First-principles data

Calculations on aluminum orthotantalate [Cmmm] (under 15 GPa) with GGA-PBEsol yield an average volume per atom of 9.8 Å³ per atom. Experiment gives AlTaO4 (C2/m) at ambient pressure a volume of 11.73 Å³/atom (diffraction). With PET-OMAD-S+D3(BJ) (machine-learned potential), we obtain for Ruddlesden-Popper Ba<sub>2</sub>ZrO<sub>4</sub> [I4/mmm] (ε_[110] = -1.5%, uniaxial) an average volume per atom of 16.2 Å³ per atom. Measurements on unstrained Ba2ZrO4 (I4/mmm) find a volume of 17.16 Å³/atom (diffraction). Calculations on HfNbSi<sub>4</sub> [F222] with PET-OMat-S (machine-learned potential) yield an average volume per atom of 15.4 Å³ per atom. Calculations on GaAlCO [P3m1] (under 20 GPa) with PET-OMat-S (machine-learned potential) yield an average volume per atom of 10.9 Å³ per atom.